formula, symmetry, case, experiment, theory, remark, result
Ga2Al2Sb3P, P3m1, -3% biaxial strain in the (0001) plane, -, DFT-PBEsol, -, V/N 25.4 A^3/atom
Ge2MoCrTe6, -, "2D form, biaxially strained in plane by +2%", -, DFT-PBE, -, average nearest-neighbor distance ⟨d_NN⟩ 2.644 Å; thickness d from the bottommost to the topmost atom 3.411 Å; shortest Ge–neighbor distance in the first coordination shell 2.417 Å; longest Ge–X distance (X = first-shell neighbor) 2.657 Å
cubic AuZn2, #225, -, -, revPBE, -, DOS near E_F (about ±0.2 eV) 0.357 states/eV per atom; mean Fermi speed 11.44 10⁵ m/s
hexagonal Pd6GeSi2, #174, "ε_[0001] = +1%, uniaxial", -, DFT-PBE, -, energy difference ΔE with respect to the unstrained lattice 0.296 meV per atom; tension-positive uniaxial stress 0.687 GPa
tetragonal CuO (cupric oxide), #131, "(001) biaxial strain, ε = -0.8%", -, PET-MAD-S 1.6 (machine-learned potential), -, energy difference ΔE with respect to the unstrained lattice 0.834 meV per atom; average of the two in-plane principal stresses (tension taken as positive) -1.547 GPa
HfNbSeSTe2, -, "2D form, in-plane uniaxial ε = +1.2%, ⊥ shortest lattice translation", -, DFT-PBEsol, doubtful, DOS near E_F (about ±0.2 eV) 0.636 states/eV per atom
W4Mo3, Fmmm, -, -, EAM (force field), without LO-TO splitting, top zone-centre optical mode 262 cm-1
eta2-AlCu, -, "(100) biaxial strain, ε = -1.2%", -, PET-MAD-S 1.6 (machine-learned potential), -, energy difference ΔE with respect to the unstrained lattice 2.991 meV per atom; average of the two in-plane principal stresses (tension taken as positive) -2.892 GPa
orthorhombic TaW7N8, #42, -, -, LAK, doubtful: it includes the strain energy of another functional's geometry, ΔE_f -0.14 eV/atom
CrB-type CuZr, -, -, CuZr (amorphous): density 7.404 g/cm³, DFT-PBEsol, -, density 7.588 g cm⁻³; average nearest-neighbor distance ⟨d_NN⟩ 2.617 Å; lattice constant a 3.189 Å; unit-cell parameter b 10.41 Å; lattice parameter c 4.082 Å; closest interatomic contact involving copper 2.507 Å
InGaNAs, P3m1, "+3.6% uniaxial strain along [1-100], other dimensions held", -, revTPSS, doubtful: it includes the strain energy of another functional's geometry, energy difference ΔE with respect to the unstrained lattice 4.261 meV per atom
B4 magnesium oxide, -, in the ZnO lattice, "unstrained MgO (rocksalt, Fm-3m): highest zone-centre phonon 396 cm⁻¹ (single crystal, 300 K, infrared spectroscopic ellipsometry)", DFT-PBEsol, without LO-TO splitting, top zone-centre optical mode 532 cm-1
tetragonal Fe7CoPdNi5, #99, -, -, vdW-DF-C09, -, net magnetization 1.64 μB/atom
orthorhombic Sc2PCl, #69, -, -, DFT-r2SCAN, -, ΔE_f -1.32 eV/atom
MoSSe, -, "sheet, +2% biaxial strain in its plane", -, HSE06@PBE, doubtful, EA 3.71 eV
trigonal Cd3Zn3S5Te, #156, -, -, Stillinger-Weber (force field), -, V/N 23.4 A^3/atom